Calculated properties

formula & space group & case & method & remark & result & experimental value \\
\hline
CdErYZn & F-43m, no. 216 & - & GGA-PBEsol & - & net magnetization 0.6 Bohr magnetons per atom & - \\
hexagonal FeS & P63/mmc, no. 194 & in the unit cell of FeSe & GGA-PBEsol & - & electronic DOS in a window of about ±0.2 eV centered on the Fermi energy 1.282 states/eV per atom; degree of spin polarisation around EF -42.38 %; max. atomic spin moment ms 2.875 μ_B & unstrained FeS (NiAs type, P63/mmc): ordered moment 4 μB (for Fe) \\
antiperovskite Cr3GaN & - & - & GGA-PBEsol & - & compression modulus 262 GPa & - \\
Ge2LuNi & Immm, no. 71 & - & GGA-PBE & - & net magnetization 0.0 Bohr magnetons per atom & - \\
ε-FeSi & - & -4.5% [111] uniaxial strain & vdW-DF2 & - & volume 11 A^3/atom & - \\
SrN2 & I4/mmm & - & PET-OMAD-S (machine-learned potential) & - & volume 15 A^3/atom & - \\
ordered Sn0.875Si0.125 & P-43m, no. 215 & - & GFN1-xTB (tight binding) & - & Vickers hardness predicted by an empirical model 3.097 GPa; isotropic aggregate VP 4.004 km/s; polycrystalline transverse sound velocity 1.933 km/s; Debye temperature (elastic) 202.7 K & - \\
TiRuCo2Si8 & P2/m & at 4 GPa & r²SCAN & - & a-axis length 6.146 Å; lattice parameter b 3.686 Å; lattice constant c 7.530 Å; D_calc 4.956 g/cm³; average nearest-neighbor distance ⟨dNN⟩ 2.297 Å & - \\
LiBSe2 & P3m1 & +1.5% biaxial strain in the (0001) plane & MACE-MPA-0 (machine-learned potential) & without LO-TO splitting & ω_max(Γ) 653 cm⁻¹ & - \\
BC2V & P63mc, no. 186 & - & GGA-PBEsol & - & a-axis length 2.931 Å; lattice constant c 9.447 Å; D_calc 4.054 g/cm³; average nearest-neighbor distance ⟨dNN⟩ 1.728 Å & - \\
1T-S2Sn & - & - & DFT-LDA & - & heat of formation -0.5 eV atom⁻¹ & formation enthalpy -154 kJ/mol (298 K) \\
CoMnNiPd & Pmmm, no. 47 & -3% (100) biaxial strain & GGA-PBE & - & calculated band gap Eg 0.0 eV & - \\
GeSi3O8 & C2 & - & HSE06@PBE & - & calculated band gap Eg 6.6 eV & - \\
RuNi3Si8 & Cmmm & +1% biaxial strain in the (001) plane & GGA-PBEsol & - & maximum distance from Ru to its first-shell neighbors 2.410 Å; perpendicular strain ε⊥ along the (001) normal -0.937 % & - \\
CoNi3O4 & Cmmm, no. 65 & +2% [001] uniaxial strain & GGA-PBE & - & volume 10 A^3/atom & - \\
KO6Ti2Y & P4/mmm, no. 123 & in the unit cell of KYSn2O6 & GGA-PBE & - & average nearest-neighbor distance ⟨dNN⟩ 2.187 Å; mean distance between the titanium site and the 6 closest atoms 2.047 Å & - \\
GePdPt3Si3 & Pm, no. 6 & - & GGA-PBE & - & smallest first-neighbour distance of germanium 2.528 Å; maximum distance from Ge to its first-shell neighbors 2.933 Å & - \\
NbNiSi2 & Pmm2, no. 25 & - & PET-OMat-S (machine-learned potential) & - & frequency of the lowest Γ-point optical mode (negative values denote imaginary frequencies) 25.88 cm⁻¹ & - \\
In3O14Si2Sr3Ta & P321, no. 150 & - & r²SCAN & doubtful: the cell is unstable against strain in DFT & C44 13.41 GPa; Hill-averaged Poisson ratio 0.419; isotropic aggregate VP 4.706 km/s; polycrystalline transverse sound velocity 1.761 km/s; Debye temperature (elastic) 244.2 K & - \\
N2TaV & P3m1, no. 156 & - & SevenNet-0 (machine-learned potential) & - & heat of formation -1.0 eV atom⁻¹ & - \\
AgAu2Co & Pmm2, no. 25 & +1% (001) biaxial strain & EAM (force field) & - & volume 16 A^3/atom & - \\
Ni3O6Te & R3, no. 146 & - & r²SCAN & not the ground state & max. atomic spin moment ms 1.647 μ_B & ordered moment 1.93 μB (for Ni, 1.5 K, neutron powder diffraction) \\
Al2GaInN4 & P3m1, no. 156 & - & r²SCAN & doubtful: it includes the strain energy of another functional's geometry & heat of formation -1.0 eV atom⁻¹ & - \\
ordered Ge0.5625Si0.4375 & P3m1, no. 156 & +1.5% (10-10) biaxial strain & GGA-PBE & - & lattice constant c 26.40 Å; D_calc 3.893 g/cm³; average nearest-neighbor distance ⟨dNN⟩ 2.426 Å; smallest first-neighbour distance of silicon 2.381 Å; maximum distance from Si to its first-shell neighbors 2.474 Å; perpendicular strain ε⊥ along the (10-10) normal -0.606 % & - \\